First-principles data

## AcKS4Si (P21/m)
r²SCAN+rVV10 results
m_e*[010]: 0.74 mₑ
electron mass 9° off the [10−1] direction: 1.2 mₑ
electron mass 7° off the [101] direction: 2.7 mₑ

## AlFr2NaP2 (Ibam)
r²SCAN+rVV10 results
Al–P nearest-neighbor distance: 2.44 angstrom
Na–P nearest-neighbor distance: 2.89 angstrom
Fr–P nearest-neighbor distance: 3.54 angstrom

## HfInTe2 (R3m)
r²SCAN+rVV10 results
ε_2^inter(3 eV): 9.8
ε_2^inter(5 eV): 11

## ordered RhSn0.75Si0.25 (Pm)
DFT (r2SCAN) results
R(450 nm): 48 %
R(550 nm): 53 %
R(633 nm): 54 %
R(650 nm): 55 %

## LaNi3Cu9 (C2/m)
DFT (r2SCAN) results
Bader volume averaged over La sites: 19.2 Å3
Bader volume averaged over Ni sites: 12.2 Å3
Bader volume averaged over Cu sites: 12.6 Å3

## henmilite B2Ca2CuH12O12 (P-1)
hybrid DFT (HSE06) results
calculated minimum direct band gap: 5.26 eV

## B5Ba3Be2HO13 (Cm)
r²SCAN shifted to the HSE06 gap results
optical absorption edge at 1 μm⁻¹ (direct transitions only): 6.12 eV
calculated absorption onset energy minus bandgap: 0.93 eV
optical absorption edge at 10 μm⁻¹ (direct transitions only): 7.39 eV
α_dir(589 nm): 0.00 per μm
maximum theoretical PV efficiency for a 0.5-micrometer-thick absorber (direct absorption only): 0.0 %

## orthorhombic antiperovskite Ca3GeO (Pnma)
DFT (r2SCAN) results
atomic volume: 20.9 Å^3/atom
lab value: volume 21.12 Å³/atom (diffraction)